With LDA, we obtain for Ti2CN in P4/mmm, No. 123 an atomic volume of 9.3 Å³/atom.

With LDA, we obtain for diamond-cubic Ge in Fd-3m an atomic volume of 22.8 Å³/atom. Measurements on Ge (Fd-3m) find a volume of 22.63 Å³/atom (298 K, diffraction).